1. Co<sub>2</sub>B (dicobalt boride) (space group I4/mcm): revPBE m<sub>spin</sub>(Co) 1.15 Bohr magnetons; vs experiment: ordered moment = 0.76 μB (tetragonal I4/mcm, for Co, magnetization)
2. LuCo<sub>3</sub>B<sub>2</sub> (space group P6/mmm): LDA m<sub>spin</sub>(Co) 0.00 Bohr magnetons
3. MgNb<sub>2</sub>O<sub>6</sub> (magnesium metaniobate) (space group Pbcn): revPBE ΔH<sub>f</sub> -2.58 eV per atom; vs experiment: formation enthalpy = -2576 kJ/mol (powder, DSC heat of reaction of MgO with Nb2O5)
4. Tl<sub>2</sub>S (thallous sulfide) (space group R3): BLYP ΔH<sub>f</sub> -0.46 eV per atom; vs experiment: Tl2S (R-3): formation enthalpy = -97.1 kJ/mol, or -0.335 eV/atom (298 K)
5. Ag2WO4 (space group Pnn2): rev-vdW-DF2 (remark: without LO-TO splitting) ω<sub>max</sub>(Γ) 849 cm^-1; vs experiment: Ag2WO4 (Fd-3m): highest zone-centre phonon = 912 cm⁻¹ (powder, micro-Raman)
6. V<sub>6</sub>O<sub>13</sub> (hexavanadium tridecaoxide) (space group C2/m): r2SCAN0 elastic stiffness coefficient c<sub>33</sub> 296 GPa, elastic stiffness coefficient c<sub>44</sub> 66.0 GPa, elastic stiffness coefficient c<sub>66</sub> 58.9 GPa
7. TbPO<sub>4</sub> (terbium orthophosphate) (space group I4<sub>1</sub>/amd): r2SCAN0 (remark: without LO-TO splitting) ω<sub>max</sub>(Γ) 1097 cm^-1; vs experiment: highest zone-centre phonon = 1049 cm⁻¹ (zircon, single crystal, 298 K, highest Raman-active mode, B1g internal; 11 of 12 expected Raman modes observed, polarized Raman)
8. rutile SnO2 (space group P42/mnm): GGA-PBEsol (remark: of the electrons alone, at long wavelengths) refractive index n 2.17, birefringence 0.0701; vs experiment: refractive index = 1.996 (tetragonal, at 589 nm), size of the birefringence = 0.096 (cassiterite (tetragonal))
9. Ta<sub>5</sub>Ge<sub>3</sub> (space group I4/mcm), using the r²SCAN-relaxed structure: RPA ΔH<sub>f</sub> -0.43 eV per atom
10. mcconnellite (copper(I) chromite): RPBE, Reuss's bound, as under hydrostatic pressure bulk modulus 126 GPa; vs experiment: bulk modulus = 156 GPa (3-layer polytype, powder, synchrotron XRD in diamond anvil cell)
11. YbFe<sub>2</sub>O<sub>4</sub> (space group R-3m): BLYP ΔH<sub>f</sub> -1.99 eV per atom
12. scacchite (manganese dichloride) (space group R-3m): LDA a 3.542 angstrom, cell parameter along the c axis 17.047 angstrom; vs experiment: a = 3.686 Å (CdCl2 type)
13. CaCu5-type LaNi5 (space group P6/mmm): r2SCAN+rVV10 ΔH<sub>f</sub> -0.23 eV per atom; vs experiment: formation enthalpy = -159 kJ/mol (298 K, aluminium solution calorimetry)
14. LaB<sub>4</sub> (lanthanum tetraboride) (space group P4/mbm): r²SCAN average volume per atom 11.2 Å³/atom; vs experiment: volume = 11.21 Å³/atom (diffraction)
15. SrIn<sub>2</sub>O<sub>4</sub> (strontium indium oxide) (space group Pnma): r²SCAN a 9.847 angstrom, cell parameter along the c axis 11.525 angstrom; vs experiment: a = 9.809, b = 3.265, c = 11.449 Å (diffraction, on the paper's own axes)
16. cubic barium tin oxide (space group Pm-3m): revPBE electronic part of the relative permittivity (ε<sub>el</sub>) 5.42; vs experiment: electronic permittivity = 4.3 (cubic perovskite, single crystal, 300 K, spectroscopic ellipsometry)